| formula | space group | system | functional | remark | result | experiment |
|---|---|---|---|---|---|---|
| Mg3MnN3 | P3 | - | MGGAC | - | largest single-site spin moment (m_max) 1.924 μ_B | - |
| Ba2LaRuO6 | P-1 | - | r²SCAN-L | not the ground state | largest single-site spin moment (m_max) 2.010 μ_B | ordered moment = 1.96 μB (powder, for Ru, neutron diffraction) |
| VSnS2Se2 | Cm | - | HSEsol | - | largest single-site spin moment (m_max) 1.296 μ_B | - |
| Np2Pd2In | P4/mbm | (1 0 0) facet, 7.5 Å film | PBEsol+SOC | not the ground state | largest single-site spin moment (m_max) 3.687 μ_B; maximum absolute site-resolved orbital moment m_orb 3.890 μ_B | - |
| Ag2FeSnS4 | Fmm2 | - | PBEsol | - | largest single-site spin moment (m_max) 2.993 μ_B | - |
| NaNpCO5 | Pmn21 | (1 0 0) facet, 4.9 Å film | BEEF-vdW | - | largest single-site spin moment (m_max) 2.116 μ_B | - |
| FeAsO4 | Pmn21 | (1 0 0) facet, 5.8 Å film | PBEsol | not the ground state | largest single-site spin moment (m_max) 3.899 μ_B | - |
| Rb2NaMnO4 | P21/m | (010) surface, 8.9 Å film | r2SCAN | - | largest single-site spin moment (m_max) 1.549 μ_B | - |
| LiVSi2O6 | C2/c | (001) surface, 9.9 Å film | HSE06 | - | largest single-site spin moment (m_max) 1.610 μ_B | - |
| VSn4Se10 | C2/m | - | HSE06+D3(BJ) | - | largest single-site spin moment (m_max) 1.886 μ_B | - |
| spinel ZnGa2O4 | Fd-3m | substitutional iridium on the zinc site, 1 in 4 | r2SCAN | doubtful | largest single-site spin moment (m_max) 1.796 μ_B | - |
| Na2PbMnCl6 | R3 | - | SOGGA | - | largest single-site spin moment (m_max) 4.398 μ_B | - |